First-principles data

Ta$_{12}$Sn$_{3}$Au in Fm-3, No. 202
functional: optB88-vdW
electronic DOS in a window of about ±0.4 eV centered on the Fermi energy: 1.068 states/eV per atom

MnFe$_{2}$Pt$_{2}$Ni in P4/mmm, No. 123
functional: r2SCAN meta-GGA
remark: not the ground state
length of lattice vector a: 3.899 angstrom
length of lattice vector c: 10.62 angstrom

Sr$_{2}$In$_{3}$ in C2/m, No. 12, mercury substituting for indium ($\mathrm{Hg_{In}}$) (9-fold site), 1 in 18
functional: HSE06 hybrid DFT
electronic DOS in a window of about ±0.4 eV centered on the Fermi energy: 0.604 states/eV per atom

In$_{3}$GaP$_{2}$As$_{2}$ in Fmm2, No. 42, neutral phosphorus monovacancy ($\mathrm{V_{P}}$), 32-atom cell
functional: r2SCAN meta-GGA
mean radial displacement of the defect's first coordination shell (positive outward): -0.144 angstrom
displacement d$_{max}$ of the most displaced host atom: 0.588 angstrom

high-pressure δ-V$_{2}$O$_{5}$, carbon substituting for oxygen ($\mathrm{C_{O}}$) (site 1 of 3), 10% C
functional: HSE06 hybrid DFT
calculated max. energy gap near E$_{F}$: 1.133 eV
calculated energy gap between occupied and unoccupied states: 1.133 eV
M$_{tot}$ per cell: 2 μB
observed: undoped V2O5 (orthorhombic Pmmn): optical gap = 2.08 eV (powder, 300 K, UV-vis diffuse reflectance)

Ag2ZnGeSe4 in I-4, B substituting for Ge, 1 in 5
functional: TASK
calculated max. energy gap near E$_{F}$: 1.366 eV
calculated energy gap between occupied and unoccupied states: 0.000 eV

delta-Pd$_{2}$Al$_{3}$, zirconium substituting for aluminum ($\mathrm{Zr_{Al}}$) (6-fold site), 3.7% Zr
functional: r2SCAN meta-GGA
electronic DOS in a window of about ±0.4 eV centered on the Fermi energy: 0.232 states/eV per atom

Ga$_{2}$BN$_{2}$P(100) surface in Imm2, No. 44, 8.0 Å film
functional: HISS
calculated band-gap energy: 2.79 eV

Cu2SnP2 in P-3m1, (10-11) surface, 11.8 Å film
functional: r2SCAN meta-GGA
electronic DOS in a window of about ±0.2 eV centered on the Fermi energy: 0.403 states/eV per atom

InAl3As2Sb2 in R3m
functional: AM05
calculated max. energy gap near E$_{F}$: 0.396 eV
calculated energy gap between occupied and unoccupied states: 0.396 eV

Tl2HfCl4IBr in Cm
functional: HSE06 hybrid DFT
calculated band-gap energy: 3.85 eV

La$_{3}$RuIn in R3c, No. 161, magnesium substituting for indium ($\mathrm{Mg_{In}}$), 1 in 6
functional: MS1
remark: doubtful: it includes the strain energy of another functional's geometry
ΔE$_{sub}$: 1.22 eV

Fe$_{2}$GaSi in P4/mmm, No. 123, indium substituting for silicon ($\mathrm{In_{Si}}$), 1 in 8
functional: BEEF-vdW
electronic DOS in a window of about ±0.4 eV centered on the Fermi energy: 0.801 states/eV per atom
spin polarization P close to the Fermi level: -28.06 %
largest local spin magnetic moment μ$_{spin}$: 0.537 μB

Ta in Im-3m, No. 229, chromium at a substitutional site ($\mathrm{Cr_{Ta}}$), 1 in 32
functional: SevenNet-0 (machine-learned potential)
ΔE$_{sub}$: 0.32 eV

LaZrSi in P4/nmm, No. 129
functional: PET-MAD-S 1.6 (machine-learned potential)
lowest zone-center optical phonon frequency (negative if imaginary): 74.87 cm^-1

Y2ScAlN4 in I-4, O substituting for N, 6.25% O
functional: rSCAN
remark: doubtful: the moment doesn't fit the electron count, so bands are partly filled on this k-mesh
M$_{tot}$ per cell: 0.783 μB
largest local spin magnetic moment μ$_{spin}$: 0.076 μB

Sn$_{3}$Ge$_{3}$Si$_{8}$ in P1, No. 1, neutral silicon monovacancy ($\mathrm{V_{Si}}$) (site 1 of 8), 42-atom cell
functional: DFT (PBEsol)
electronic DOS in a window of about ±0.4 eV centered on the Fermi energy: 0.162 states/eV per atom

Mg6Rh2Pd in P-3m1
functional: MS-B86bl
remark: doubtful: it includes the strain energy of another functional's geometry
ΔH$_{f}$: -0.40 eV atom⁻¹

BiGaSnTe in R3m, No. 160, phosphorus substituting for tin ($\mathrm{P_{Sn}}$), 1 in 7
functional: MS0
electronic DOS in a window of about ±0.4 eV centered on the Fermi energy: 0.164 states/eV per atom

TaNb$_{3}$C$_{2}$N$_{2}$(11-20) surface in P-6m2, No. 187, 7.5 Å film
functional: r2SCAN+SOC
remark: doubtful: it includes the strain energy of another functional's geometry
E$_{surf}$: 3.12 J/m^2

wadsleyite (Mg2SiO4) in Imma, Ag substituting for Si, 1 in 8
functional: HSE06 hybrid DFT
calculated max. energy gap near E$_{F}$: 3.858 eV
calculated energy gap between occupied and unoccupied states: 1.650 eV
M$_{tot}$ per cell: 3 μB
largest local spin magnetic moment μ$_{spin}$: 0.702 μB
observed: undoped Mg2SiO4 (forsterite, Pnma): band gap = 8.7 eV (300 K, normal-incidence specular reflectance)

Sr$_{2}$MgIr$_{4}$Ge$_{3}$ in P-4m2, No. 115, neutral germanium monovacancy ($\mathrm{V_{Ge}}$) (5-fold site), 30-atom cell
functional: r2SCAN meta-GGA
electronic DOS in a window of about ±0.4 eV centered on the Fermi energy: 0.378 states/eV per atom

In8P5As2Sb in Amm2, Se substituting for As (site 2 of 2), 16.7% Se
functional: r2SCAN meta-GGA
length of lattice vector a: 8.543 angstrom
unit-cell edge length b: 8.578 angstrom
length of lattice vector c: 12.11 angstrom
doped-site bond distance d$_{avg}$, averaged over the 4 nearest neighbours: 2.728 angstrom
change in cell volume per atom: 0.836 %

Cu$_{2}$HgSnS$_{3}$Te in Cm, No. 8, arsenic substituting for sulfur ($\mathrm{As_{S}}$) (site 2 of 2), 1 in 12
functional: DFT (PBEsol)
ΔE$_{sub}$: 0.93 eV

CaLaO$_{4}$(010) surface in Cm, No. 8, 6.0 Å film
functional: AM05
electronic DOS in a window of about ±0.2 eV centered on the Fermi energy: 1.112 states/eV per atom

BaSr$_{3}$Cu$_{2}$ in C2/m, No. 12
functional: DFT (PBEsol)
volume: 37.4 Å3/atom

TaNbC2 in I41/amd
functional: PET-OMAD-S (machine-learned potential)
lowest zone-center optical phonon frequency (negative if imaginary): 78.88 cm^-1

Cd$_{2}$SeTe(100) surface in Pmn2$_{1}$, No. 31, 8.9 Å film
functional: r2SCAN meta-GGA
IP: 5.77 eV

La$_{4}$GePTe$_{2}$ in P2/m, No. 10, bromine substituting for phosphorus ($\mathrm{Br_{P}}$), 1 in 4
functional: r2SCAN meta-GGA
electronic DOS in a window of about ±0.4 eV centered on the Fermi energy: 0.380 states/eV per atom

Ga$_{3}$AlN$_{2}$P$_{2}$ in R3m, No. 160
functional: DFT (PBEsol)
calculated band-gap energy: 0.00 eV

Fe$_{6}$Co$_{5}$Pt in P-3m1, No. 164, aluminum substituting for iron ($\mathrm{Al_{Fe}}$) (next to 8 Co and 6 Fe), 1 in 18
functional: HISS
electronic DOS in a window of about ±0.4 eV centered on the Fermi energy: 0.205 states/eV per atom
spin polarization P close to the Fermi level: -9.63 %
M$_{tot}$ per cell: 87.77 μB
largest local spin magnetic moment μ$_{spin}$: 3.632 μB

Rh6Al6SiGe2 in R-3
functional: r2SCAN meta-GGA
volume: 15.1 Å3/atom